| Crystal | Symmetry | Case | experiment | Functional | Remark | Result |
|---|---|---|---|---|---|---|
| Ga2 Zn1 Zr1 | No. 123 | - | - | OFR2 | - | volume 16.2 Å³ per atom |
| Al1 Au1 Nb1 | No. 194 | - | - | DFT (PBEsol) | - | bulk modulus 172 GPa |
| Cu2In2STeSe2 | C2 | - | - | DFT-LDA | - | volume 23.8 Å³ per atom |
| MgHgSe2 | I-42d | -1% uniaxial strain along [001] | - | DD-r²SCANH | - | calculated band gap 1.99 eV |
| O5 Se1 Zn6 | No. 157 | - | - | r2SCAN meta-GGA | - | formation energy -1.43 eV per atom |
| Fe3 Ta2 V1 | No. 166 | - | - | PET-OMat-S (machine-learned potential) | - | volume 13.3 Å³ per atom |
| Hg1 Se4 Si1 Tl2 | No. 121 | - | - | r2SCAN meta-GGA | - | formation energy -0.35 eV per atom |
| InAl3N4 | Amm2 | -2.4% uniaxial strain along [100] | - | PET-OMat-S (machine-learned potential) | - | energy relative to the unstrained cell 5.888 meV/atom; uniaxial stress, positive in tension -6.687 GPa |
| Rh1 Y3 Zn2 | No. 123 | - | - | HSE06 hybrid DFT | - | calculated band gap 0.00 eV |
| Ga1 S1 | No. 166 | -0.5% strain applied along the [0001] axis | Ga1 S1 (3-layer polytype, R-3m): band gap = 2.55 eV (film, room-temperature photoluminescence) | GW (G0W0@HSE06) | - | calculated band gap 2.73 eV |
| Al3 Ir4 Sc1 | No. 229 | - | - | DFT (PBEsol) | - | calculated band gap 0.00 eV |
| B2 P1 Sb1 | No. 160 | - | - | DFT-LDA | - | lowest optical phonon at the zone centre (negative if imaginary) 86.84 cm⁻¹ |
| ilmenite NiTiO₃ | - | -1.5% strain applied along the [0001] axis | unstrained NiTiO3 (R-3): ordered moment = 2.25 μB (for Ni) | r²SCAN+rVV10 | not the ground state | largest spin moment on one atom 1.649 μB; energy relative to the unstrained cell 1.604 meV/atom; uniaxial stress, positive in tension -3.441 GPa |
| Co1 Ga1 Hg1 Ni1 | No. 47 | - | - | DFT (PBEsol) | - | volume 13.3 Å³ per atom |
| Cd1 I4 V1 | No. 12 | - | - | rVV10 | - | hole mass (harmonic mean over directions) 1.786 m_e; shear modulus (Hill average) 10.58 GPa; Young's modulus (Hill average) 27.37 GPa; largest spin moment on one atom 2.707 μB; Poisson's ratio (Hill average) 0.294 |
| Al1 As1 Ga1 N1 | No. 31 | - | - | r2SCAN meta-GGA | - | formation energy -0.65 eV per atom |
| D022 VNi₃ | - | uniaxial ε_[001] = +1.6%, ε⊥ = 0 | - | r2SCAN meta-GGA | without LO-TO splitting | highest zone-center phonon frequency 274 cm⁻¹ |
| ordered InTe₀.₅Se₀.₅ | No. 8 | +2% strain applied along the [010] axis | - | HSE06+D3 | - | calculated smallest direct gap 1.479 eV; energy relative to the unstrained cell 1.722 meV/atom; uniaxial stress, positive in tension 0.861 GPa |
| Co2 Ge1 Ti1 | No. 225 | biaxially strained by -1% in the (110) plane | - | DFT (PBEsol) | - | calculated band gap 0.00 eV |
| spinel Si₃N₄ | - | +3% strain applied along the [111] axis | - | GFN1-xTB (tight binding) | - | energy relative to the unstrained cell 11.80 meV/atom; uniaxial stress, positive in tension 13.86 GPa |
| Cr1 Mo2 N2 Ta1 | No. 99 | - | - | r2SCAN meta-GGA | - | lattice constant a 3.061 Å; lattice constant c 7.611 Å; density 10.55 g/cm³; mean distance to the nearest neighbour 2.111 Å; mean distance from Cr to its 5 nearest neighbours 2.160 Å |
| TaPO5 | P4/nmm | - | - | r2SCAN meta-GGA | - | static dielectric constant 11.5 |
| Ag1 As1 Cu2 O4 | No. 31 | - | - | HSE06 hybrid DFT | - | calculated smallest direct gap 0.594 eV |
| LaIrNi | Imma | - | - | HSE06 hybrid DFT | - | lowest optical phonon at the zone centre (negative if imaginary) 79.36 cm⁻¹ |
| Al3 Ga1 In1 N5 | No. 44 | - | - | r2SCAN meta-GGA | - | transverse speed of sound in a polycrystal 4.637 km/s; elastic Debye temperature 680.0 K |
| C2 Sc3 | No. 166 | fixed Sc₃N₂ cell | - | SevenNet-0 (machine-learned potential) | without LO-TO splitting | highest zone-center phonon frequency 665 cm⁻¹ |
| TaWMoN3 | R3 | - | - | r2SCAN meta-GGA | - | resistivity at 300 K 33.9 μΩ cm |
| HgInF5 | Cmcm | - | - | r2SCAN meta-GGA | - | highest zone-centre vibration of the computed cell 523.8 cm⁻¹ |
| Pt1 S1 Se1 | No. 156 | - | - | DFT-LDA | doubtful: it relaxed to a cell whose proportions differ from the given one's by over 8% | volume 17.8 Å³ per atom |
| Zn2InPN4 | I-4 | - | - | HSE06 hybrid DFT | - | mean electron effective mass 0.28 electron masses |
| Y2O2Te | P-3m1 | - | - | DFT-LDA | - | formation energy -3.20 eV per atom |
| Au2 Hf1 Pt1 | No. 123 | - | - | HSE12s | - | density of states within about 0.2 eV of the Fermi level 0.705 states/eV per atom; mean Fermi velocity 4.051 10⁵ m/s |